DFT results

According to PBE+D3(BJ), VCl2 [C2/m] has a hole mass (harmonic mean over directions) of 2.472 m_e and a largest spin moment on one atom of 2.474 μB.
At the WC level, zinc-blende ZnS (+1% equibiaxial strain in (111)) shows a volume of 20.0 Å³/atom. When unstrained ZnS (F-43m) is measured, the volume is 19.78 Å³/atom (diffraction).
At the DFT-PBEsol level, PbTiCSn [Pmm2] (pressurized to 3 GPa) (remark: doubtful) shows a mean Fermi velocity of 4.108 10⁵ m/s.
According to MACE-MPA-0 (machine-learned potential), CoNi2B3 [Cmcm] has a volume of 7.9 Å³/atom.
According to PET-OMAD-S (machine-learned potential), AlSc6N7 [R-3m] has a lowest optical phonon at the zone centre (negative if imaginary) of 95.69 cm⁻¹.
According to DFT-PBEsol, Sn2CaSrO6 [Fm-3m] has an electron effective mass of 0.20 m_e.
At the r2SCAN+rVV10 level, MnTh2N3 [C2/m] shows a calculated band gap of 0.00 eV.
According to DFT-PBEsol, Pd3Co3FeMn [P4mm] (lattice fixed to that of MnFeCo3Ni3) has a magnetic moment of 1.02 μB/atom.
According to DFT-PBE, SnSi3 [P-4m2] has a volume of 23.9 Å³/atom.
At the LDA (VWN) level, Ag3Li [P63/mmc] (+2% equibiaxial strain in (0001)) shows a density of states at the Fermi level of 0.311 states/eV per atom.
According to DFT-PBEsol, CoCuAgGe [F-43m] (pressurized to 10 GPa) has a density of states within about 0.2 eV of the Fermi level of 0.665 states/eV per atom and a mean Fermi velocity of 4.589 10⁵ m/s.
At the DFT-PBEsol level, Hf2CaSrO6 [P4/mmm] shows a volume of 13.6 Å³/atom.